Computed values

DFT-HSE06 gives CsYRuH<sub>6</sub> (space group F-43m, No. 216) a calculated direct band gap of 3.021 eV and a directional harmonic mean hole mass ⟨1/m<sub>h</sub>*⟩⁻¹ of 3.269 m₀.

DFT-HSE06 gives CsLiCdO2 (space group C2/m) a calculated direct band gap of 2.987 eV.

HISS gives orthorhombic LaGaO3 (space group Pnma) a calculated direct band gap of 6.503 eV. In experiments on LaGaO3 (Pnma), the band gap is 4.4 eV (orthorhombic perovskite).

DFT-HSE06 gives In<sub>2</sub>GaAs<sub>2</sub>Sb (space group Cm, No. 8) a calculated direct band gap of 0.163 eV.

PBE0 gives zinc-blende aluminum nitride (-1.5% uniaxial strain parallel to [111]) a calculated direct band gap of 6.522 eV. In the lab, AlN (F-43m) shows a smallest direct gap of 5.93 eV (film, spectroscopic ellipsometry).

DSH gives Ga<sub>2</sub>Al<sub>3</sub>As<sub>3</sub>Sb<sub>2</sub> (space group Imm2, No. 44) ((001) biaxial strain, ε = +1.5%) a calculated direct band gap of 1.470 eV.

DFT-HSE06 gives ScZn<sub>2</sub>SbO<sub>6</sub> (space group R3, No. 146) (+3.6% uniaxial strain parallel to [0001]) a calculated direct band gap of 4.351 eV.

DFT-r2SCAN gives AgScSe<sub>2</sub> (space group I-42d, No. 122) (constrained to the AgInSe<sub>2</sub> lattice) a calculated direct band gap of 2.253 eV.